Task: estimate the r²SCAN+rVV10 result for rhombohedral InSiPSe (R3m).
Answer: net magnetic moment μ 0.00 μ_B/atom

Task: estimate the r²SCAN result for monoclinic Pd2P2O7 (palladium pyrophosphate) (C2/c).
Answer: modulus of rigidity (G) 30 GPa and E 78 GPa

Measurements on Ni2B (I4/mcm) find a bulk modulus of 236.8 GPa (powder, high-pressure X-ray diffraction).
Q: What does r²SCAN give for cubic Ni2B (dinickel boride) (Fm-3m)?
A: The bulk modulus is 248 GPa.

Task: estimate the r²SCAN+rVV10 result for orthorhombic NdAsSe (Pnma).
Answer: bulk modulus 79 GPa